Calculated properties

Task: estimate the r²SCAN result for monoclinic Sm2SiO4Te.
Answer: average volume per atom 16.8 Å³ per atom
In experiments on it, the volume is 16.62 Å³/atom (diffraction).

Q: What does r²SCAN give for NpFeRh2 (space group P4/mmm)?
A: The average volume per atom is 16.1 Å³ per atom.

Q: What does r²SCAN give for Sr2Mn2O4Se (space group Pnma)?
A: The average volume per atom is 17.0 Å³ per atom.

Q: What does r²SCAN give for BaSr3Ag (space group P21/m)?
A: The average volume per atom is 49.4 Å³ per atom.

Task: estimate the r²SCAN result for NaSr2ReN4 (space group P21/m).
Answer: average volume per atom 16.2 Å³ per atom

Task: estimate the r²SCAN result for Ni12ZnIn3 (space group P4/mmm).
Answer: average volume per atom 12.2 Å³ per atom

Q: What does r2SCAN+rVV10 give for CsNi2Se3 (space group P-3m1)?
A: The average volume per atom is 25.3 Å³ per atom.

Q: What does r2SCAN+rVV10 give for Fr5PaSe5 (space group C2/m)?
A: The average volume per atom is 41.7 Å³ per atom.

Task: estimate the r²SCAN result for Na2GePoO6 (space group P-31c).
Answer: average volume per atom 12.7 Å³ per atom

Task: estimate the r²SCAN result for Zr3CrMn8 (space group P1).
Answer: average volume per atom 16.2 Å³ per atom

Task: estimate the r²SCAN result for BaNi5Ge3 (space group Cmcm).
Answer: average volume per atom 15.5 Å³ per atom

Q: What does r²SCAN give for Hf3Ni2Pd2P4 (space group Pm)?
A: The average volume per atom is 15.5 Å³ per atom.

Task: estimate the r²SCAN result for Hg6TiP4Cl7 (space group Pa-3).
Answer: average volume per atom 23.2 Å³ per atom

Q: What does r²SCAN give for Nd2PdGa12 (space group P4/nbm)?
A: The average volume per atom is 19.0 Å³ per atom.

Task: estimate the r²SCAN result for Cr2CAs (space group P63/mmc).
Answer: average volume per atom 11.9 Å³ per atom

Task: estimate the r2SCAN+rVV10 result for FrBiMgTe3 (space group P21/m).
Answer: average volume per atom 40.7 Å³ per atom